BaB2O4 (R-3c); r²SCAN; volume: 14.2 Å³/atom; vs experiment: volume = 14.01 Å³/atom (298 K, diffraction)
Br3LiV (R32); r2SCAN+rVV10; volume: 23.3 Å³/atom
Br4CuFe (P-42c); r2SCAN+rVV10; largest atomic moment: 3.71 μB; magnetisation: 0.00 T; lead of parallel spins over the best other order: -11 meV per magnetic atom
Sb3Ti2V3Zn (P6_3/mcm); GGA-PBE; energy of formation: -0.19 eV/atom